DFT results

[PBE] Mn4Nb2O9 (P-3c1): V/N = 11.7 Å³/atom; vs observed: volume = 10.96 Å³/atom (diffraction)
[vdW-DF-cx] Mn2ZnAs2 (P-3m1): calculated bandgap = 0.00 eV
[r2SCAN+rVV10] LiCrGe2O6 (P21/c): V/N = 10.7 Å³/atom; vs observed: volume = 10.79 Å³/atom (295 K, diffraction)
[r2SCANh] tausonite (SrTiO3): high-frequency dielectric constant = 5.23; vs observed: electronic permittivity = 5.2 (perovskite)
[revTPSS] MgCu2-type CePt2: spin magnetic moment μS on the cerium atom = 0.79 Bohr magnetons
[PBE+D3] LaOs2 (P63/mmc): a-axis lattice constant = 5.339 Å, lattice parameter c = 9.175 Å; vs observed: a = 5.419, c = 9.083 Å (MgZn2 type (C14))
[G0W0 from r2SCAN] Bi4Ge3O12 (I-43d), on the r2SCAN structure: calculated minimum direct band gap = 5.66 eV; vs observed: band gap = 4.1 eV (eulytite, 298 K, approximate value)
[PBEsol, at 300 K with vibrations, on the crystal relaxed again in that] hexagonal InN: V/N = 15.6 Å³/atom; vs observed: volume = 15.39 Å³/atom (diffraction)
[revPBE+D3] D03 Fe3Ga: ΔHf = -0.14 eV per atom
[MACE-MPA-0 (a learned potential that was trained on PBE), at its own relaxed structure and not DFT's] Heusler Ni2HfAl (Fm-3m): ΔHf = -0.63 eV per atom; vs observed: formation enthalpy = -232.8 kJ/mol (high-temperature direct synthesis calorimetry)
[r2SCANh] zinc-blende InSb (F-43m): bulk elastic modulus = 46 GPa; vs observed: bulk modulus = 46.6 GPa (300 K, from measured elastic constants)
[revTPSS] orthorhombic ZnSiN2 (Pna21): ΔHf = -0.80 eV per atom
[r2SCAN0] La2Hf2O7 pyrochlore: calculated minimum direct band gap = 7.13 eV
[BLYP] Fe3Si (Fm-3m): net spin moment = 1.27 μB/atom; vs observed: saturation moment per atom = 1.21 μB (D0_3 (AlFe3 type), 6.5 K)
[PBE] CeRu4Sb12 (Im-3): V/N = 24.2 Å³/atom
[optB88-vdW] cubic CdSe (F-43m): polycrystalline shear modulus G = 13.7 GPa, Young's modulus of a randomly oriented polycrystal = 37.4 GPa, polycrystalline Poisson's ratio ν = 0.368, elastic stiffness constant C11 = 57.5 GPa, elastic stiffness constant C12 = 42.3 GPa, elastic stiffness constant C13 = 42.3 GPa; vs observed: CdSe (F-43m): Young's modulus = 53 GPa (film, on GaSb (211)B substrate, nanoindentation); CdSe (P63mc): shear modulus = 15.3 GPa, Poisson's ratio = 0.37
[HSE06] Ba4Ge3S9Cl2 (P63): ΔHf = -1.54 eV per atom
[rVV10] L12 ScRh3: a-axis lattice constant = 3.956 Å; vs observed: a = 3.903 Å (polycrystal)
[r2SCANh] Rb5Li6B11O22 (C2), with r2SCAN cell and atomic positions: calculated bandgap = 5.84 eV
[HSE06+D3] orthorhombic PdSe2 (Pbca): ΔHf = -0.37 eV per atom
[r2SCAN0] Ag2PdO2 (Immm): V/N = 13.6 Å³/atom; vs observed: volume = 13.56 Å³/atom (diffraction)
[vdW-DF2] CoCO3 (R-3c): V/N = 10.0 Å³/atom; vs observed: volume = 9.37 Å³/atom (diffraction)
[vdW-DF-cx] Cr3Si-type Nb3Al: V/N = 17.1 Å³/atom
[vdW-DF-cx] CaIrO3 (Cmcm) (remark: in its own antiferromagnetic order): net spin moment = 0.00 μB/atom; vs observed: saturation moment per atom = 0.008 μB (polycrystal, 5 K, SQUID magnetometry)
[r2SCAN0] rutile-type ZnF2: calculated bandgap = 7.46 eV; vs observed: band gap = 7.0 eV
[HSE06] Heusler LiPd2Ge (Fm-3m): V/N = 13.6 Å³/atom
[r2SCAN+D3] 3R-ZrCl2: ΔHf = -2.02 eV per atom; vs observed: ZrCl2 (phase not stated): formation enthalpy = -502 kJ/mol (298.15 K)
[revPBE+D3] CaB6 (Pm-3m): a-axis lattice constant = 4.109 Å; vs observed: a = 4.145 Å (cubic)
[r²SCAN] NiAs-type NiS: a-axis lattice constant = 3.469 Å, lattice parameter c = 5.401 Å; vs observed: a = 3.439, c = 5.348 Å (NiAs type)
[HSE06+D3] orthorhombic Ag2SO4: V/N = 13.5 Å³/atom; vs observed: volume = 13.40 Å³/atom (diffraction)
[vdW-DF-cx] Heusler Ni2NbAl: ΔHf = -0.45 eV per atom
[optB88-vdW] cubic BaZrO3 (remark: the highest polar mode's): TO phonon frequency at Γ = 496 1/cm